Computed values

DFT (r2SCAN) predicts that hexagonal diamond Sn (#194) has an a-axis lattice constant of 4.628 Å, a cell parameter along the c axis of 7.621 Å, a crystal density of 5.577 g cm⁻³, an average nearest-neighbor distance ⟨dNN⟩ of 2.839 Å and a closest contact distance among atoms other than hydrogen of 2.839 Å. When Sn (white tin, I41/amd) is measured, the density is 7.3 g/cm³ (293 K).
DFT (PBEsol) predicts that substitutional Ga on the Al site in AlCuNb2 (#47) (12.5% Ga doping, -0.5% biaxial strain in the (001) plane ({100} in the parent tetragonal cell)) has an a-axis lattice constant of 2.795 Å, a b lattice parameter of 4.000 Å, a cell parameter along the c axis of 5.504 Å, an average nearest-neighbor distance at the 12-coordinate dopant site of 2.796 Å and a per-atom volume change ΔV/V0 of 0.074 %.
DFT (r2SCAN) gives ordered CdSi0.5Ge0.5As2 (#82) an a-axis lattice constant of 5.953 Å and a cell parameter along the c axis of 11.13 Å.
DFT (PBEsol) gives ordered Sc0.75In0.25N (#47) an a-axis lattice constant of 3.204 Å, a b lattice parameter of 4.528 Å and a cell parameter along the c axis of 6.371 Å.
DFT (PBEsol) predicts that Ge2LiN3 (#36) has an a-axis lattice constant of 9.546 Å, a b lattice parameter of 5.516 Å, a cell parameter along the c axis of 5.046 Å, a crystal density of 4.855 g cm⁻³, an average nearest-neighbor distance ⟨dNN⟩ of 1.865 Å and an average distance between Li and its 4 nearest neighbours of 2.104 Å. When it is measured, a = 9.557, b = 5.52, c = 5.049 Å (293 K, powder XRD, on the paper's own axes).
DFT (r2SCAN) gives substitutional Cl on the S site (site 2 of 4) in S2SeZn3 (#160) (Cl doping level: 8.33%) an a-axis lattice constant of 3.903 Å, a cell parameter along the c axis of 57.42 Å, an average nearest-neighbor distance at the 4-coordinate dopant site of 2.563 Å and a per-atom volume change ΔV/V0 of 2.267 %.
DFT (PBEsol) gives Sb substituting for Se in trigonal Se (P3221) (under +1.6% of biaxial strain in the (0001) plane, 3.7% Sb) an a-axis lattice constant of 4.123 Å, a cell parameter along the c axis of 5.090 Å, an average nearest-neighbor distance at the 2-coordinate dopant site of 2.671 Å and a per-atom volume change ΔV/V0 of 0.424 %.
DFT (PBE) predicts that LaOH (P4/nmm) has an a-axis lattice constant of 8.095 Å and a cell parameter along the c axis of 5.725 Å. Measurements on it find a = 8.076, c = 5.726 Å (synchrotron X-ray powder diffraction).
DFT (PBEsol) predicts that CdZnTe2 (P3m1) has an a-axis lattice constant of 4.434 Å and a cell parameter along the c axis of 21.89 Å.
DFT (r2SCAN) predicts that Al substituting for Sn in SnSi3 (P3m1) (1 in 9) has an a-axis lattice constant of 3.998 Å, a cell parameter along the c axis of 6.696 Å, an average nearest-neighbor distance at the 4-coordinate dopant site of 2.432 Å and a per-atom volume change ΔV/V0 of -1.249 %.
DFT (PBE) gives substitutional Ta on the Hf site (site 2 of 2) in ordered HfGe0.5Si0.5O4 (#5) (sublattice concentration 1/4) an a-axis lattice constant of 6.833 Å, a b lattice parameter of 10.50 Å, a cell parameter along the c axis of 4.831 Å, an average nearest-neighbor distance at the 8-coordinate dopant site of 2.189 Å and a per-atom volume change ΔV/V0 of -0.820 %.
DFT (LDA) predicts that O9Sr3Ti2Zr (#164) has an a-axis lattice constant of 5.567 Å and a cell parameter along the c axis of 6.840 Å.
DFT (PBE) gives a thin (010)-oriented layer of O5Ta2 (slab thickness of about 13 Å) an a-axis lattice constant of 3.870 Å, a b lattice parameter of 3.906 Å, an average nearest-neighbor distance ⟨dNN⟩ of 1.930 Å and a distance between the outermost atomic planes of 11.08 Å.
DFT (PBE) predicts that Ta substituting for Nb in Nb (Im-3m) (1 in 32) has an a-axis lattice constant of 3.308 Å, an average nearest-neighbor distance at the 8-coordinate dopant site of 2.875 Å and a per-atom volume change ΔV/V0 of 0.038 %.
DFT (PBEsol) predicts that Co2FeNi (#123) has an a-axis lattice constant of 3.473 Å and a cell parameter along the c axis of 3.504 Å.
DFT (PBE) gives WMoCuAl5 (P4/mmm) an a-axis lattice constant of 3.786 Å and a cell parameter along the c axis of 8.244 Å.
DFT (r2SCAN) gives PaSb2 (#129) an a-axis lattice constant of 4.331 Å, a cell parameter along the c axis of 8.766 Å, a crystal density of 9.586 g cm⁻³, an average nearest-neighbor distance ⟨dNN⟩ of 3.127 Å and a closest atom–atom distance of 3.062 Å. As measured, it has a = 4.277, c = 8.786 Å (ZrSiS type).
DFT (PBEsol) gives NaSbSeTe (#160) an a-axis lattice constant of 4.219 Å, a cell parameter along the c axis of 21.79 Å, a crystal density of 5.210 g cm⁻³, an average nearest-neighbor distance ⟨dNN⟩ of 2.953 Å and a closest atom–atom distance of 2.900 Å.
DFT (PBEsol) gives substitutional vanadium on the Ta site (next to 4 Fe and 4 Ta) in FeTa3 (#225) (sublattice concentration 1/24) an a-axis lattice constant of 6.272 Å, an average nearest-neighbor distance at the 8-coordinate dopant site of 2.684 Å and a per-atom volume change ΔV/V0 of -0.826 %.
DFT (PBE) gives InGa2As3 (P3m1) an a-axis lattice constant of 4.172 Å and a cell parameter along the c axis of 10.24 Å.
DFT (PBE) gives Cl substituting for O (next to 1 Hf and 1 Ta) in Ba2HfTaO6 (P4/mmm) (1 in 18) an a-axis lattice constant of 4.160 Å, a cell parameter along the c axis of 8.653 Å, an average nearest-neighbor distance at the 2-coordinate dopant site of 2.372 Å and a per-atom volume change ΔV/V0 of 3.765 %.
DFT (PBEsol) gives substitutional Zn on the Ga site in GaSb2Sc (#166) (Zn doping level: 25%) an a-axis lattice constant of 3.840 Å, an average nearest-neighbor distance at the 6-coordinate dopant site of 2.823 Å and a per-atom volume change ΔV/V0 of -1.009 %.
DFT (r2SCAN) gives substitutional Hf on the Zr site in O2Zr (#137) (sublattice concentration 1/8) an a-axis lattice constant of 3.598 Å, a cell parameter along the c axis of 5.220 Å, an average nearest-neighbor distance at the 4-coordinate dopant site of 2.052 Å and a per-atom volume change ΔV/V0 of -0.393 %.
DFT (PBE) predicts that F substituting for O in HfO2 (P42/nmc) (under -3% of biaxial strain in the (001) plane, 6.25% F) has an a-axis lattice constant of 3.481 Å, a cell parameter along the c axis of 5.348 Å, an average nearest-neighbor distance at the 2-coordinate dopant site of 2.081 Å and a per-atom volume change ΔV/V0 of 0.111 %.
DFT (PBEsol) gives C substituting for N (site 4 of 4) in MgZnSi2N4 (Pc) (1 in 16) an a-axis lattice constant of 5.052 Å, a b lattice parameter of 5.259 Å, a cell parameter along the c axis of 8.101 Å, an average nearest-neighbor distance at the 2-coordinate dopant site of 1.815 Å and a per-atom volume change ΔV/V0 of 1.085 %.
rVV10 gives In substituting for Sn (site 3 of 5) in CdSn5S6 (Pm) (1 in 10) an a-axis lattice constant of 6.000 Å, a b lattice parameter of 4.063 Å, a cell parameter along the c axis of 12.36 Å, an average nearest-neighbor distance at the 3-coordinate dopant site of 2.749 Å and a per-atom volume change ΔV/V0 of -0.969 %.
DFT (PBEsol) gives substitutional Ge on the P site in N3PTi (#15) (sublattice concentration 1/8) (remark: doubtful: the cells may differ in a second way, such as a distortion that only some of them made, so their differences needn't come from the stated change) an a-axis lattice constant of 9.364 Å, a b lattice parameter of 8.693 Å, a cell parameter along the c axis of 4.995 Å and a per-atom volume change ΔV/V0 of 1.720 %.
DFT (PBE) gives substitutional Co on the Ni site (next to 6 Ni and 6 Ru) in FeNi4Ru3 (#166) (Co doping level: 25%) an a-axis lattice constant of 5.180 Å, a cell parameter along the c axis of 12.67 Å, an average nearest-neighbor distance at the 12-coordinate dopant site of 2.589 Å and a per-atom volume change ΔV/V0 of 0.181 %.
DFT (PBEsol) gives substitutional Cl on the O site (next to 1 Mg and 3 Zn) in ordered Mg0.5Cd0.25Zn0.25O (#156) (Cl doping level: 6.25%) an a-axis lattice constant of 3.355 Å, a cell parameter along the c axis of 11.00 Å, an average nearest-neighbor distance at the 4-coordinate dopant site of 2.381 Å and a per-atom volume change ΔV/V0 of 4.312 %.
DFT (r2SCAN) predicts that substitutional vanadium on the Ta site in NbO5Ta (#10) (sublattice concentration 1/4) has an a-axis lattice constant of 3.833 Å, a b lattice parameter of 7.590 Å, a cell parameter along the c axis of 6.828 Å, an average nearest-neighbor distance at the 6-coordinate dopant site of 1.958 Å and a per-atom volume change ΔV/V0 of -1.820 %.
DFT (LDA) gives B2CFe2Lu (#69) an a-axis lattice constant of 4.741 Å, a b lattice parameter of 4.743 Å, a cell parameter along the c axis of 10.87 Å, a crystal density of 8.707 g cm⁻³, an average nearest-neighbor distance ⟨dNN⟩ of 1.830 Å and an average distance between Fe and its 4 nearest neighbours of 2.083 Å.
PBE+D3(BJ) gives Te2W (#31) an a-axis lattice constant of 3.481 Å, a b lattice parameter of 6.259 Å, a cell parameter along the c axis of 13.51 Å, a crystal density of 9.903 g cm⁻³, an average nearest-neighbor distance ⟨dNN⟩ of 2.740 Å and an average interlayer spacing of 6.757 Å. In experiments on it, a = 6.282, b = 3.496 Å (orthorhombic Td, (literature setting, quoted experimental lattice constant, on the paper's own axes) and the density is 9.43 g/cm³ (orthorhombic, 298 K).